[LAK] SrIn2O4 [Pnma]: lattice constant a = 9.963 Å, b = 3.307 Å, cell parameter along the c axis = 11.635 Å; vs observed: a = 9.809, b = 3.265, c = 11.449 Å (diffraction, on the paper's own axes)
[HSEsol] wurtz-stannite copper zinc silicon sulfide: lattice constant a = 7.280 Å, b = 6.392 Å, cell parameter along the c axis = 6.087 Å; vs observed: a = 7.437, b = 6.4, c = 6.139 Å (296 K, diffraction, on the paper's own axes)
[revTPSS] Cs2AgF4 [Cmce]: computed minimum direct band gap = 1.17 eV
[RPBE] rock-salt chromium nitride [#225]: Cr spin moment = 2.15 μ_B; vs observed: ordered moment 2.4 μB (for Cr, in the orthorhombic phase below the Néel point, by neutron diffraction)